First-principles data

double perovskite Cs2AgAsBr6 by WC → average volume per atom 32.0 Å³/atom
LiRhIn2 in Fm-3m by rev-vdW-DF2 → C44 60.05 GPa, isotropic Poisson ratio (VRH) 0.332, longitudinal sound velocity vl (polycrystalline) 4.109 km s⁻¹, transverse sound velocity vt of the polycrystalline aggregate 2.059 km s⁻¹, Debye temperature ΘD from the average sound velocity 265.5 K
Ta2NbCN2 in P-6m2 by PET-MAD-S 1.6 (machine-learned potential) → lowest zone-center optical phonon frequency (negative if imaginary) 100.6 cm⁻¹
δ-AuSn in P6_3/mmc, (11-20)-plane biaxial strain: +1% by PBEsol → electronic density of states near the Fermi level (within about 0.2 eV) 0.321 states/eV per atom, avg. Fermi velocity vF 11.34 10⁵ m/s, energy difference ΔE with respect to the unstrained lattice 0.949 meV/atom, avg. in-plane stress (+ = tension) 0.760 GPa
RhPtCu2 in P4/mmm by PBE → magnetization M 0.29 μB per atom
Al3BP4 in P-43m by PET-OMat-S (machine-learned potential) → mixing enthalpy with respect to F-43m BP and F-43m AlP 154.9 meV/atom
ordered ZnS0.5Te0.5 in P-4m2, (001)-plane biaxial strain: +1.2% by TASK → hole effective mass mh* harmonically averaged over directions 0.332 mₑ
α-Ta2C in P-3m1, at 9 GPa by PBEsol → calculated band gap 0.00 eV; vs lab value: Ta2C (P-3m1) at ambient pressure: band gap = 0 eV (a metal, no gap)
gamma-titanium aluminide, +3% equibiaxial strain in (001), other strain components zero by optB88-vdW → resistivity–mean free path product in the basal plane 8.683 10⁻¹⁶ Ω m², ρλ figure of merit for c-axis transport 11.44 10⁻¹⁶ Ω m², avg. in-plane stress (+ = tension) 6.780 GPa
NaCl-type scandium monosulfide, (111)-plane biaxial strain: +3% by PBEsol → a 5.199 angstrom, ρ_calc 3.649 g/cm^3, mean nearest-neighbour distance 2.600 angstrom, minimum first-shell coordination distance d_min of S 2.600 angstrom, longest center-to-vertex distance in the S coordination polyhedron 2.600 angstrom, out-of-plane strain normal to (111) -3.045 %; vs lab value: unstrained ScS (Fm-3m): density = 3.66 g/cm³ (x-ray); unstrained ScS (NaCl type, Fm-3m): a = 5.192 Å
rock-salt BaS in Fm-3m by LDA → average volume per atom 31.0 Å³/atom; vs lab value: volume = 32.58 Å³/atom (diffraction)
Sn3PbO8 in Immm by PBEsol → Debye temperature ΘD from the average sound velocity 446.2 K
wurtzite aluminum nitride in P6_3mc, (0001)-plane biaxial strain: -1% by PBE → hole effective mass mh* harmonically averaged over directions 0.764 mₑ, energy difference ΔE with respect to the unstrained lattice 3.133 meV/atom, avg. in-plane stress (+ = tension) -4.680 GPa
B1 calcium sulfide, under uniaxial strain of +1% in the [001] direction by WC → calculated band gap 2.17 eV; vs lab value: unstrained CaS (Fm-3m): band gap = 4.4 eV
Ge2C in I4_1/amd by LDA → average volume per atom 14.9 Å³/atom
NbFeAs in F-43m by revTPSS → average volume per atom 15.1 Å³/atom
MgZnO2 in P-4m2, +0.8% biaxial strain in the (100) plane by PBEsol → average volume per atom 11.9 Å³/atom
wurtzite BP in P63mc, at 8 GPa by PBEsol → hole effective mass mh* harmonically averaged over directions 0.367 mₑ, G_Hill 172.8 GPa, Hill-averaged Young's modulus 402.2 GPa, C11 458.2 GPa, C12 86.67 GPa; vs lab value: BP (F-43m) at ambient pressure: shear modulus = 136 GPa, Young's modulus = 362 GPa (polycrystal, nanoindentation)
KTaO3 in Pm-3m, at 2 GPa by PBEsol → bulk modulus B0 213 GPa; vs lab value: KTaO3 (Pm-3m) at ambient pressure: bulk modulus = 230 GPa
Ga2AlAs2Sb in I-4m2 by PBEsol → calculated band gap 0.26 eV
AlBAs2 in P-4m2, +2% biaxial strain in the (001) plane by r2SCAN → hole effective mass mh* harmonically averaged over directions 0.229 mₑ, energy difference ΔE with respect to the unstrained lattice 7.707 meV/atom, avg. in-plane stress (+ = tension) 3.379 GPa
wurtzite CdS in P63mc by PET-OMat-S (machine-learned potential) → orientation-averaged phonon thermal conductivity at room temperature 14.89 W/(m K), κL perpendicular to c at room temperature 14.51 W/(m K), phonon thermal conductivity along the c-axis at room temperature 15.66 W/(m K), direction-averaged lattice contribution to the thermal conductivity at room temperature with every element isotopically pure 15.61 W/(m K); vs lab value: thermal conductivity = 20 W/(m K) (283 K, handbook value), thermal conductivity = 14 W/(m K) (greenockite, in the basal plane), thermal conductivity = 16 W/(m K) (greenockite, along c)
zinc germanium nitride (ZnGeN2) in R-3m, (0001)-plane biaxial strain: +1% by PBEsol → out-of-plane strain normal to (0001) -0.448 %
antifluorite Mg2Sn in Fm-3m, -1% biaxial strain in the (001) plane by PET-OMat-S (machine-learned potential) (remark: without LO-TO splitting) → top zone-centre optical mode 213 cm⁻¹; vs lab value: unstrained Mg2Sn (antifluorite, Fm-3m): highest zone-centre phonon = 221 cm⁻¹ (ceramic, 300 K, Raman spectroscopy)
B2AsSb in P-4m2, +3.6% biaxial strain in the (001) plane, other dimensions held by PBE+D4 → energy difference ΔE with respect to the unstrained lattice 33.18 meV/atom, avg. in-plane stress (+ = tension) 8.732 GPa
wurtzite zinc oxide, (0001)-plane biaxial strain: -1.5% by PET-OMAD-S (machine-learned potential) → average volume per atom 11.6 Å³/atom; vs lab value: unstrained ZnO (P63mc): volume = 11.90 Å³/atom (293 K, diffraction)
Au in Fm-3m, at 3 GPa by PET-OMAD-S (machine-learned potential) → G_Hill 21.14 GPa, Hill-averaged Young's modulus 60.99 GPa, C11 194.4 GPa, C12 167.7 GPa, C44 28.78 GPa, isotropic Poisson ratio (VRH) 0.443; vs lab value: Au (Fm-3m) at ambient pressure: Young's modulus = 78 GPa (293 K), C11 = 192.44 GPa (single crystal, 296.5 K), C12 = 163.8 GPa (single crystal), Poisson's ratio = 0.44 (annealed); Au (cubic, Fm-3m) at ambient pressure: C44 = 42 GPa (single crystal, 296.5 K); Au (fcc, Fm-3m) at ambient pressure: shear modulus = 28 GPa (293 K)
fluorite-type platinum dialuminide in Fm-3m by WC → electronic density of states near the Fermi level (within about 0.2 eV) 0.392 states/eV per atom, avg. Fermi velocity vF 9.925 10⁵ m/s
ZB gallium arsenide, external pressure of 2 GPa by HSE06@PBE → calculated minimum direct energy gap 1.501 eV; vs lab value: GaAs (cubic, F-43m) at ambient pressure: band gap = 1.4 eV (298 K)
rocksalt yttrium monoselenide in Fm-3m by PBEsol → average volume per atom 23.0 Å³/atom; vs lab value: volume = 23.76 Å³/atom (diffraction)
NbMo in Cmme by PET-MAD-S 1.6 (machine-learned potential) → G_Hill 58.34 GPa, Hill-averaged Young's modulus 154.5 GPa, isotropic Poisson ratio (VRH) 0.325, longitudinal sound velocity vl (polycrystalline) 4.919 km s⁻¹, transverse sound velocity vt of the polycrystalline aggregate 2.507 km s⁻¹, Debye temperature ΘD from the average sound velocity 325.9 K; vs lab value: Nb0.5Mo0.5 (alloy, bcc, Im-3m): Debye temperature = 380 K (calorimetric)
TiSi2C3 in I-4m2, (001)-plane biaxial strain: +3% by PBEsol → longitudinal sound velocity vl (polycrystalline) 9.357 km s⁻¹, transverse sound velocity vt of the polycrystalline aggregate 5.147 km s⁻¹, Debye temperature ΘD from the average sound velocity 755.7 K